[RPA@r²SCAN] HfPtPdAg [I-4m2]: ΔEf = -0.70 eV/atom
[SevenNet-l3i5 (machine-learned potential)] VCr2 [Fd-3m] (remark: without LO-TO splitting): maximum zone-center phonon frequency (no LO-TO splitting) = 382 cm⁻¹
[LDA] NiV [P21/m, No. 11], +1.6% uniaxial deformation along [010], cell otherwise fixed: computed Eg = 0.00 eV
[PBEsol+D3(BJ)-ATM] CdBeO2 [I-42d, No. 122], external pressure of 3 GPa: volume = 9.9 Å3/atom
[r²SCAN] BaSrO4 [Pmmn], 2 + 2 superlattice: static relative permittivity = 10.3
[HISS] Ag2RbFrTe2 [P-3m1, No. 164]: lowest ω_opt(Γ) (< 0 if imaginary) = 34.13 cm⁻¹
[optB88-vdW] Mg2SSe [R-3m], -0.5% biaxial strain in the (0001) plane: computed Eg = 2.04 eV
[LDA] antifluorite potassium telluride, uniaxial strain ∥ [001]: +4.5%: volume = 41.8 Å3/atom [observed: unstrained K2Te (Fm-3m): volume 46.50 Å³/atom (diffraction)]
[PBEsol] PbCO2Cl [C2/m, No. 12], -1% (010) biaxial strain: lowest ω_opt(Γ) (< 0 if imaginary) = 36.27 cm⁻¹, one-third of the trace of the high-frequency dielectric tensor = 4.800, mean long-wavelength refractive index = 2.191
[PBEsol] PtPbO4 [I41md, No. 109]: lowest ω_opt(Γ) (< 0 if imaginary) = -124.7 cm⁻¹
[PET-MAD-S 1.6 (machine-learned potential)] IrCdRbH6 [F-43m, No. 216]: lowest ω_opt(Γ) (< 0 if imaginary) = -167.8 cm⁻¹
[PBEsol] B2 MnNi: volume = 11.8 Å3/atom [observed: volume 13.23 Å³/atom (diffraction)]
[r²SCAN] calcium fluoroberyllate (CaBeF4) [I41/a, No. 88], [110], [001] shear strain component = +3.6% (remark: without LO-TO splitting): maximum zone-center phonon frequency (no LO-TO splitting) = 792 cm⁻¹
[TPSS] CoMo [P4/mmm, No. 123], under biaxial strain of +2% in the (001) plane, other dimensions fixed: density of states within about 0.2 eV of the Fermi energy = 0.711 states/eV per atom, mean magnitude of the group velocity on the Fermi surface = 4.804 10⁵ m/s, strain energy Es = 19.33 meV atom⁻¹, mean biaxial stress (tension positive) = 11.82 GPa
[OFR2] Ru3ZnSi2 [P4/mmm]: density of states within about 0.4 eV of the Fermi energy = 0.563 states/eV per atom
[PBEsol] CdZnMg4S6 [C2/m, No. 12], external pressure of 5 GPa: static relative permittivity = 17.8